First-principles data

Ba2BiTaO6 in R-3 | GGA-PBE | heat of formation: -2.54 eV atom⁻¹
In5AlP4As2 in Cm | r²SCAN | heat of formation: -0.43 eV atom⁻¹
V4SrCs2O12 in P4/mmm | r²SCAN | heat of formation: -2.72 eV atom⁻¹
ZnNiLa2Sb4 in P-4m2 | SevenNet-0 (machine-learned potential) | heat of formation: -0.74 eV atom⁻¹
ordered Cd0.25Zn0.75O in Cm | GGA-PBEsol | heat of formation: -1.34 eV atom⁻¹
Zr5CN4 in C2/m | GGA-PBE | heat of formation: -1.82 eV atom⁻¹
MgZnO2 in Cmmm | SevenNet-l3i5 (machine-learned potential) | heat of formation: -2.01 eV atom⁻¹
Mo3TiN4 in P2/m | MACE-MPA-0 (machine-learned potential) | heat of formation: -0.66 eV atom⁻¹
NbTaVC3 in P3m1 | GGA-PBE | heat of formation: -0.56 eV atom⁻¹
Fe8Mn15Lu6 in Fm-3m | GGA-PBE | heat of formation: -0.06 eV atom⁻¹
GeTi2O4 in Fd-3m | r²SCAN (remark: doubtful: it includes the strain energy of another functional's geometry) | heat of formation: -2.37 eV atom⁻¹
In3La in Pm-3m | LDA | heat of formation: -0.55 eV atom⁻¹; vs lab value: formation enthalpy -209 kJ/mol, or -0.542 eV/atom (AuCu3 type, 298 K, calorimetry)
GeSiO4 in P-3m1 | GGA-PBE | heat of formation: -2.11 eV atom⁻¹
TiTa2V5C4 in P3m1 | GGA-PBEsol | heat of formation: -0.51 eV atom⁻¹
ordered Mg0.5Zn0.5Te in P3m1 | GGA-PBE (remark: doubtful: it includes the strain energy of another functional's geometry) | heat of formation: -0.65 eV atom⁻¹
Fe3MnB4 in Pm | GGA-PBE (remark: doubtful: it includes the strain energy of another functional's geometry) | heat of formation: -0.41 eV atom⁻¹
TaNbN2 in P3m1 | GGA-PBEsol | heat of formation: -0.92 eV atom⁻¹
VTaTiSi6 in P2 | r²SCAN | heat of formation: -0.47 eV atom⁻¹
ordered PbHg3Se0.5S0.5Te3 in R3m | GGA-PBE (remark: doubtful: it includes the strain energy of another functional's geometry) | heat of formation: -0.12 eV atom⁻¹
AlRuCe2O6 in P4/mmm | MACE-MPA-0 (machine-learned potential) | heat of formation: -2.66 eV atom⁻¹
Ba5Si3 in I4/mcm | MACE-MPA-0 (machine-learned potential) | heat of formation: -0.33 eV atom⁻¹; vs lab value: Ba5Si3 (P4/ncc): formation enthalpy -339 kJ/mol, or -0.439 eV per atom (give or take 0.054, by Knudsen effusion)
Ir6Gd6As17 in I-43m | PBE+U | heat of formation: -0.59 eV atom⁻¹
BaSrSn6 in Fm-3m | GGA-PBE | heat of formation: -0.37 eV atom⁻¹
Sc2BiAlO6 in R32 | PW91 | heat of formation: -2.69 eV atom⁻¹
ScCuRbN2 in P-4m2 | GGA-PBE | heat of formation: -0.41 eV atom⁻¹
In4AuNi6Pd in Pmm2 | GGA-PBE | heat of formation: -0.06 eV atom⁻¹
ordered In1.5Ga0.5O3 in R3 | LDA (remark: doubtful: it includes the strain energy of another functional's geometry) | heat of formation: -1.91 eV atom⁻¹
Ag3InO2 in Pmma | WC (remark: doubtful: it includes the strain energy of another functional's geometry) | heat of formation: -0.14 eV atom⁻¹
CuKO in I4/mmm | SevenNet-0+D3(BJ) (machine-learned potential) | heat of formation: -1.00 eV atom⁻¹
Al2Sc5N7 in R-3m | PET-MAD-S 1.6 (machine-learned potential) | heat of formation: -1.97 eV atom⁻¹
Li2P3 in C2/m | GGA-PBE | heat of formation: -0.35 eV atom⁻¹
ordered MgTi0.5Zr0.5O3 in R3 | MACE-MPA-0 (machine-learned potential) | heat of formation: -3.16 eV atom⁻¹